Crystal & Symmetry & System & Functional & Result & lab value \\
\hline
ordered In$_{0.5}$Ga$_{0.5}$N & P3m1 & P3m1 order with 12% unlike pairs & DFT-LDA & configurational energy relative to the ordered P3m1 structure containing 25% unlike pairs 0.254 meV per atom & - \\
NaCl-type ScAs & - & +2% biaxial strain in the (001) plane, other dimensions held & DFT-LDA & min. optical phonon freq. at Γ (imag. as negative) 229.1 1/cm & - \\
AlGaNAs & R3m & +0.75% biaxial strain in the (0001) plane & DFT (PBEsol) & mean density of states in a window of roughly ±0.2 eV centred on E$_{F}$ 0.141 states/eV per atom; strain energy 1.043 meV per atom; direction-averaged in-plane stress σ$_{ip}$ (positive for tension) 1.329 GPa & - \\
C54 TiSi$_{2}$ & Fddd & +3% biaxial strain in the (001) plane & r2SCAN meta-GGA & volume per atom 14.7 Å³ per atom & unstrained TiSi2 (Fddd): volume 14.14 Å³/atom (diffraction) \\
Ni$_{5}$GdAs$_{3}$ & Cmcm & - & PBE+U & highest spin magnetic moment among all atomic sites 6.940 μ_B & - \\
Sn5S3Se7 & Cm & - & PBE+D3(BJ) & formation energy from the elements -0.41 eV per atom & - \\
half-Heusler SnNiTi & - & +1.5% biaxial strain in the (001) plane & rev-vdW-DF2 & min. optical phonon freq. at Γ (imag. as negative) 203.1 1/cm & - \\
WSnO$_{5}$ & Pm & +2.4% uniaxial strain along [100] & GW (G₀W₀@PBE) & calculated minimum direct band gap 2.768 eV & - \\
ordered Sn$_{0.5}$Si$_{0.5}$O$_{2}$ & I$\bar{4}$m2 & - & DFT (PBE) & formation energy from the elements -1.78 eV per atom & - \\
hexagonal La$_{2}$O$_{3}$ & P$\bar{3}$m1 & - & PW91 & formation energy from the elements -3.45 eV per atom & formation enthalpy -1794.1 kJ/mol, or -3.7189 eV/atom (298 K) \\
Sn2GeSi3N8 & Pm & -1% biaxial strain in the (010) plane & DFT-LDA & effective mass of electrons 0.35 m_0 & - \\
PtMnFe$_{2}$B$_{4}$ & Pm & - & MACE-MPA-0 (machine-learned potential) & formation energy from the elements -0.23 eV per atom & - \\
GaSe & - & ultrathin sheet & PW91 & electron affinity (EA) 4.07 eV & - \\
HfZrSe4 & I-4m2 & +1.5% biaxial strain in the (001) plane & MS2 & calculated E$_{g}$ 0.16 eV & - \\
ZrPtSe4 & P-3m1 & -3% uniaxial strain along [11-20] & LDA (VWN) & mean density of states in a window of roughly ±0.2 eV centred on E$_{F}$ 0.188 states/eV per atom & - \\
ordered Bi$_{2}$Te$_{1.5}$Se$_{1.5}$ & - & ultrathin sheet, +0.75% biaxial strain in its plane & WC & directionally averaged hole effective mass (harmonic mean) 1.517 m_0 & - \\